| compound | space group | functional | remark | bulk over shear modulus | longitudinal sound speed [km/s] | transverse sound speed [km/s] | mean sound speed [km/s] | Debye temperature [K] | minimum lattice thermal conductivity [W/(m K)] | measured |
|---|---|---|---|---|---|---|---|---|---|---|
| Cu3PSe4 | I-42m | DFT-r2SCAN | - | 2.39 | 4.54 | 2.35 | 2.63 | 287 | 0.69 | - |
| rhombohedral Hf4C3S | R-3m, no. 166 | DFT-r2SCAN | metallic, and in good metals electrons carry most of the heat | 1.44 | 5.75 | 3.45 | 3.82 | 474 | 1.2 | - |
| orthorhombic barium chromium oxide (BaCr2O4) | Pmmn, no. 59 | r²SCAN+U | - | 2.53 | 6.05 | 3.08 | 3.45 | 432 | 1.2 | - |
| monoclinic Li4P2O8·4H2O | P21/c, no. 14 | DFT-r2SCAN | - | 1.95 | 5.92 | 3.26 | 3.64 | 514 | 1.6 | - |
| monoclinic strontium tungsten oxide (Sr3W2O9) | C2/c, no. 15 | DFT-r2SCAN | - | 1.69 | 5.18 | 2.98 | 3.31 | 419 | 1.1 | - |
| Ni7Ge4 | P-6m2 | DFT-r2SCAN | metallic, and in good metals electrons carry most of the heat | 3.30 | 5.39 | 2.50 | 2.82 | 365 | 1.1 | - |
| orthorhombic titanium tantalum boride (TiTaB3) | Cmcm, no. 63 | DFT-r2SCAN | metallic, and in good metals electrons carry most of the heat | 1.14 | 8.20 | 5.21 | 5.73 | 802 | 2.3 | - |
| monoclinic strontium tin bismuth phosphide (Sr2SnBiP) | P21/m, no. 11 | r²SCAN+rVV10 | - | 2.58 | 3.16 | 1.60 | 1.79 | 165 | 0.34 | - |
| wurtzite magnesium monoxide | - | DFT-r2SCAN | - | 2.53 | 8.06 | 4.10 | 4.60 | 601 | 1.7 | MgO (Fm-3m): transverse speed of sound 6.05 km/s (Voigt-Reuss-Hill average of measured elastic constants), Debye temperature 946 K (limit as T approaches 0 K); MgO (rock salt, Fm-3m): longitudinal speed of sound 9.67 km/s (300 K, Hill average of single-crystal constants, ultrasonic pulse) |
| monoclinic strontium zinc bismuth nitride (Sr2ZnBiN) | P21/m, no. 11 | r²SCAN+rVV10 | - | 1.56 | 3.84 | 2.26 | 2.50 | 253 | 0.54 | - |
| La2Rh2PdSi3 | Amm2 | DFT-r2SCAN | metallic, and in good metals electrons carry most of the heat | 2.07 | 5.39 | 2.92 | 3.26 | 363 | 0.87 | - |
| hexagonal V6Ge2P | P-62m, no. 189 | DFT-r2SCAN | metallic, and in good metals electrons carry most of the heat | 1.47 | 5.99 | 3.58 | 3.96 | 493 | 1.3 | - |
| monoclinic TiTeSe | P21/m, no. 11 | r²SCAN+rVV10 | metallic, and in good metals electrons carry most of the heat | 1.48 | 3.14 | 1.87 | 2.07 | 210 | 0.45 | - |
| monoclinic lanthanum yttrium titanium oxide (LaY3Ti4O12) | Pm, no. 6 | r²SCAN+U | - | 2.59 | 7.12 | 3.60 | 4.03 | 526 | 1.5 | - |
| monoclinic Bi4O3(BO3)2 | P21/c, no. 14 | DFT-r2SCAN | - | 2.12 | 3.88 | 2.09 | 2.33 | 290 | 0.78 | - |
| orthorhombic strontium rhodium arsenide (SrRh5As2) | Immm, no. 71 | DFT-r2SCAN | metallic, and in good metals electrons carry most of the heat | 2.39 | 5.09 | 2.64 | 2.95 | 343 | 0.88 | - |